First-principles data

formula, space group, system, functional, remark, result, expt.
Cu5Ge, No. 155, +0.8% equibiaxial strain in (0001), DFT-r2SCAN, -, average DOS within approximately ±0.2 eV of the Fermi level 0.284 states/eV per atom; elastic strain energy 1.359 meV per atom; mean in-plane normal stress in the tension-positive convention 2.093 GPa, -
Ru2CuAl, No. 123, -, DFT-HSE06, -, average DOS within approximately ±0.2 eV of the Fermi level 0.440 states/eV per atom; avg. Fermi velocity vF 6.577 10⁵ m/s, -
LaYMo2B2N2, No. 99, -, HSE12s, -, average DOS within approximately ±0.2 eV of the Fermi level 0.170 states/eV per atom, -
Ti3Au2NiGaAl2, Amm2, -, DFT-r2SCAN, -, average DOS within approximately ±0.2 eV of the Fermi level 0.697 states/eV per atom, -
L12 NiPt3, No. 221, -, SCAN, -, average DOS within approximately ±0.2 eV of the Fermi level 1.209 states/eV per atom; avg. Fermi velocity vF 3.622 10⁵ m/s; DOS spin polarization near EF -42.58 %; largest local magnetic moment (spin contribution) 1.169 μ_B, -
Ti2TaGe3, Pmmm, -, HSE12s, -, average DOS within approximately ±0.2 eV of the Fermi level 0.581 states/eV per atom, -
LaIrSiN, No. 129, -, DFT-PBEsol, -, average DOS within approximately ±0.2 eV of the Fermi level 0.333 states/eV per atom; polycrystalline shear modulus in the Voigt-Reuss-Hill approximation 90.51 GPa; isotropic Young's modulus in the Voigt–Reuss–Hill (VRH) scheme 231.6 GPa; elastic stiffness coefficient c11 265.9 GPa; elastic stiffness coefficient c12 120.0 GPa; elastic stiffness coefficient c13 115.2 GPa, -
Co2FeAl, No. 225, +1.5% [111] uniaxial strain, DFT-PBEsol, -, "average DOS within approximately ±0.2 eV of the Fermi level 0.278 states/eV per atom; avg. Fermi velocity vF 6.015 10⁵ m/s; DOS spin polarization near EF 56.67 %; largest local magnetic moment (spin contribution) 2.740 μ_B; elastic strain energy 2.744 meV per atom; σ (uniaxial, tension positive) 5.164 GPa", "CoFe0.5Al0.5 (Pm-3m): ordered moment = 2.68 μB (film, 10 nm, for Fe, 300 K, XMCD sum rules)"
CaZn2In, No. 225, -, rSCAN, -, average DOS within approximately ±0.2 eV of the Fermi level 0.306 states/eV per atom, -
CuTlTe2, I-42d, -1.5% biaxial strain in the (001) plane, DFT-PBEsol, -, average DOS within approximately ±0.2 eV of the Fermi level 0.117 states/eV per atom; elastic strain energy 2.210 meV per atom; mean in-plane normal stress in the tension-positive convention -0.795 GPa, -
LaNiGe, No. 109, -, optB86b-vdW, -, average DOS within approximately ±0.2 eV of the Fermi level 0.754 states/eV per atom, -
IrNi, Pm-3m, on the lattice of IrAl, DFT-r2SCAN, -, average DOS within approximately ±0.2 eV of the Fermi level 1.246 states/eV per atom; avg. Fermi velocity vF 3.901 10⁵ m/s; largest local magnetic moment (spin contribution) 0.000 μ_B, -
Ti2V3C4, No. 12, at 4 GPa, DFT-HSE06, -, average DOS within approximately ±0.2 eV of the Fermi level 0.296 states/eV per atom, -
Ba3InO, No. 221, -, DFT-HSE06, -, average DOS within approximately ±0.2 eV of the Fermi level 0.897 states/eV per atom; polycrystalline shear modulus in the Voigt-Reuss-Hill approximation 13.51 GPa; isotropic Young's modulus in the Voigt–Reuss–Hill (VRH) scheme 35.67 GPa; elastic stiffness coefficient c11 44.78 GPa; elastic stiffness coefficient c12 27.20 GPa; elastic stiffness coefficient c44 18.02 GPa, -
Si3Te4, R-3m, -, DFT-r2SCAN, doubtful, average DOS within approximately ±0.2 eV of the Fermi level 0.390 states/eV per atom, -
α-ThSi2-type LaGe2, No. 141, +1% [001] uniaxial strain, LDA+SOC, doubtful, average DOS within approximately ±0.2 eV of the Fermi level 0.386 states/eV per atom, -
SrMoAsO6, No. 149, -, PBEsol+U, -, average DOS within approximately ±0.2 eV of the Fermi level 0.269 states/eV per atom, -
Mg4Pt2GaSi, No. 187, -, DFT-HSE06, -, average DOS within approximately ±0.2 eV of the Fermi level 0.138 states/eV per atom, -
TiV2Au, No. 216, -, DFT-HSE06, -, average DOS within approximately ±0.2 eV of the Fermi level 0.959 states/eV per atom; avg. Fermi velocity vF 2.762 10⁵ m/s, -
AuAg2Zn, No. 119, in the unit cell of AuCu2Zn, LAK, -, average DOS within approximately ±0.2 eV of the Fermi level 0.240 states/eV per atom; avg. Fermi velocity vF 13.91 10⁵ m/s, -
MgSc2In, No. 47, -, DFT-HSE06, -, average DOS within approximately ±0.2 eV of the Fermi level 0.504 states/eV per atom; polycrystalline shear modulus in the Voigt-Reuss-Hill approximation 45.84 GPa; isotropic Young's modulus in the Voigt–Reuss–Hill (VRH) scheme 110.3 GPa; Hill-averaged Poisson ratio 0.203; polycrystalline longitudinal elastic wave velocity vl 5.420 km s⁻¹; polycrystalline transverse sound velocity 3.308 km s⁻¹, -
DyAg3Ga2, No. 191, in the unit cell of DyCu3Ga2, DFT-HSE06, doubtful, average DOS within approximately ±0.2 eV of the Fermi level 0.865 states/eV per atom; DOS spin polarization near EF -66.34 %, -
CoPt2Fe2, No. 107, -, DFT-r2SCAN, -, average DOS within approximately ±0.2 eV of the Fermi level 0.496 states/eV per atom; DOS spin polarization near EF -53.87 %; largest local magnetic moment (spin contribution) 3.341 μ_B, -
Hf2Zr2O, P-3m1, -, DFT-HSE06, -, average DOS within approximately ±0.2 eV of the Fermi level 0.495 states/eV per atom, -